Simulation summary

formula  symmetry  case  theory  remark  result  experiment
I6In2LaNa  R3  -  r2SCAN  -  average volume per atom 45.4 Å^3/atom  -
RuCo2NiGe2  P3m1  -  LDA  without LO-TO splitting  highest phonon wavenumber at q = 0 (without LO–TO splitting) 287 cm^-1  -
Ge3Ru2  R-3c  +1% (10-10) biaxial strain  r2SCAN  -  average volume per atom 17.2 Å^3/atom  unstrained Ge3Ru2 (Pbcn): volume 15.11 Å³/atom (diffraction)
Br3ClCs2Ge  Immm  -  HSE06  -  longest Cl bond length in the first coordination shell 2.668 Å  -
TiCo5  F-43m  +2.25% biaxial strain in the (001) plane, other dimensions held  r2SCAN  doubtful  electronic DOS in a window of about ±0.2 eV centered on the Fermi energy 1.103 states/eV per atom; DOS spin polarization near EF -54.32 %; largest on-site spin moment 1.954 μ_B; local orbital moment on the most magnetic species 0.076 μ_B; strain energy 13.44 meV per atom; average in-plane normal stress (+ tensile, − compressive) 7.521 GPa  -
SSe3TiZr  Pm  -  TM  -  electronic DOS in a window of about ±0.2 eV centered on the Fermi energy 0.090 states/eV per atom  -
Fe3Pd  Cmmm  -  PET-OMat-S (machine-learned potential)  -  average volume per atom 12.8 Å^3/atom  Fe3Pd (Pm-3m): volume 13.91 Å³/atom (diffraction)
Sn3O4  P21/c  -0.75% uniaxial strain along [001]  r2SCAN+rVV10  -  calculated band-gap energy 2.06 eV  Sn3O4 (P21/c): band gap 2.61 eV (nanostructure, diffuse reflectance)
Hf2SSe3  Fmm2  -  r2SCAN+D3(BJ)  -  electronic DOS in a window of about ±0.2 eV centered on the Fermi energy 0.445 states/eV per atom  -
C10H16N2S2  P-1  under 1 GPa  LDA  -  mh* (harmonic average over directions) 1.468 m0  -
Sr3TaN3  Cmcm  -  PBEsol  -  average volume per atom 19.7 Å^3/atom  -
Sr2Te3  P-1  in the unit cell of Sr2Se3  optB88-vdW  -  mh* (harmonic average over directions) 0.206 m0  -
C9H5N  P-1  -1.5% biaxial strain in the (010) plane  rVV10  doubtful  mh* (harmonic average over directions) 2.956 m0  -
Sc5Ga3N8  Cmm2  -  PBEsol  doubtful  electron effective mass 0.44 m0  -
CoIn3Sb3  Fmm2  -  PBEsol  -  net magnetic moment μ 0.10 μ_B/atom  -
Mn2RuGa  P4/mmm  at 4 GPa  PBEsol+DMFT  -  calculated band-gap energy 0.00 eV  -